Calculated properties

HISS gives Ta<sub>2</sub>MoN<sub>3</sub> in Pmc2<sub>1</sub> a calculated band gap of 0.00 eV.
HSE06 predicts that Cu<sub>4</sub>ZrSnS<sub>6</sub> in Cm (remark: doubtful: it includes the strain energy of another functional's geometry) has an energy of mixing from Cu2SnS3 and Cu2ZrS3 in the Imm2 structure of 45.06 meV/atom.
r2SCAN gives the neutral Al self-interstitial in Nb<sub>3</sub>Mo<sub>3</sub>Al<sub>2</sub>C<sub>4</sub> in P3m1 (48-atom cell, chemical potentials of the pure elements) (remark: doubtful: the cells may differ in a second way, such as a distortion that only some of them made, so their differences needn't come from the stated change) a formation energy of 2.27 eV.
LDA gives BaSr<sub>4</sub>Ca<sub>8</sub> in C2/m (remark: doubtful: it includes the strain energy of another functional's geometry) a formation energy of 0.04 eV/atom.
HSE06 predicts that a Se substitutional on S (site 1 of 2) in Sc<sub>4</sub>SiS<sub>3</sub> in I4/mmm (sublattice concentration 1/12) has a substitution energy of 0.55 eV.
PBEsol predicts that a (1 0 0)-oriented surface of Pt<sub>4</sub>Ni<sub>5</sub> in I4/mmm (11.7 Å thick film) has a net magnetic moment of 0.53 μB/atom.
r2SCAN predicts that a (3 1 1)-oriented surface of VCo<sub>3</sub> in Pm-3m (5.2 Å thick film) (remark: doubtful) has a work function of 4.34 eV.
HSE06 gives a neutral vacancy on the Ge sublattice (site 9 of 14) in ordered Sn<sub>0.125</sub>Ge<sub>0.875</sub> in Pm (supercell of 32 atoms) (remark: doubtful: a label or description may not fit the structure that was computed) a density of states within about 0.4 eV of the Fermi level of 0.139 states/eV per atom.
r2SCAN gives the (100) surface of Ni2GaGe2 in Pmmn (6.0 Å film) a surface energy of 0.94 J/m2.
LDA predicts that a (1 1 0)-oriented surface of RuNi<sub>4</sub> in I4/m (4.0 Å thick film) has a density of states within about 0.2 eV of the Fermi level of 2.044 states/eV per atom.
r2SCAN gives a (1 0 0)-oriented surface of MgTi<sub>2</sub>Ga<sub>2</sub> in P4/mbm (6.9 Å thick film) a mean distance to the nearest neighbour of 2.635 Å, a distance between the film's outermost nuclei of 5.511 Å and a shortest distance between two atoms of 2.589 Å.
r2SCAN predicts that Si<sub>4</sub>C<sub>3</sub>Ge in Pmm2 has a lattice constant a of 3.156 Å, a lattice constant b of 6.711 Å and a lattice constant c of 4.663 Å.
PBEsol gives a (100)-oriented slab of CaCo<sub>2</sub>P<sub>2</sub> (approximately 8 Å thick, indexed in the ordered unit cell, with Sr on the outermost Ca sites) a work function of 3.50 eV.
PBEsol gives ScIn2AlN4 in Pm a lattice constant a of 5.461 Å, a lattice constant b of 3.406 Å, a lattice constant c of 5.929 Å, a density of 5.384 g/cm³, a mean distance to the nearest neighbour of 2.006 Å and a β of the conventional cell of 90.12 °.
LDA predicts that the (11-20) surface of MgZn2N2 in P-3m1 (9.9 Å film) has an electron affinity of 4.25 eV.
r2SCAN gives a neutral vacancy on the Sc sublattice in LaScAl<sub>2</sub> in Fm-3m (32-atom cell, chemical potentials of the pure elements) (remark: doubtful) a formation energy of 2.16 eV.
r2SCAN predicts that a (1 0 0)-oriented surface of ordered W<sub>0.75</sub>Mo<sub>0.25</sub>C in Imm2 (5.8 Å thick film) has a work function of 4.60 eV.
HLE17 predicts that a (100) film of NiAl2 (about 8 Å thick ({100} on the underlying tetragonal axes), with Si for the outermost Al) has a work function of 5.40 eV.
HSE06 predicts that CsSrBr3 in R-3 has a calculated widest gap near the Fermi level of 5.662 eV and a calculated gap between filled and empty levels of 5.662 eV.
HISS predicts that a (0 1 0)-oriented surface of Ba<sub>2</sub>PtAuAl<sub>4</sub> in Amm2 (10.7 Å thick film) has a density of states within about 0.2 eV of the Fermi level of 0.440 states/eV per atom.
HSE06 gives the (101) surface of V8Mo in I4/mmm (8.5 Å film) a calculated band gap of 0.00 eV.
HSE06 gives the (311) surface of L12 FePd3 in Pm-3m (4.6 Å film) (remark: doubtful: the cells may be in different spin or electronic states, so their differences needn't come from the stated change) a net magnetic moment of 1.15 μB/atom.
Measurements on undoped ZnPS3 (C2/m) find a band gap of 3.4 eV. rVV10 predicts that an O substitutional on S in ZnPS<sub>3</sub> in R-3 (sublattice concentration 1/24) (remark: doubtful: the cell isn't fully relaxed) has a calculated widest gap near the Fermi level of 1.714 eV and a calculated gap between filled and empty levels of 1.714 eV.
HSE06+D3 gives a 2D sheet of SnPt<sub>2</sub>Se<sub>6</sub> in P-31m (layer count 2) a calculated smallest direct gap of 1.999 eV.